First-principles data

* Cd2Sc3SbS8 (R-3m): HSE06 hybrid DFT volume per atom 23.0 Å^3/atom
* KSnSb (P3m1): HSE06 hybrid DFT volume per atom 37.0 Å^3/atom [lab value: KSnSb (P63mc): volume = 35.89 Å³/atom (diffraction)]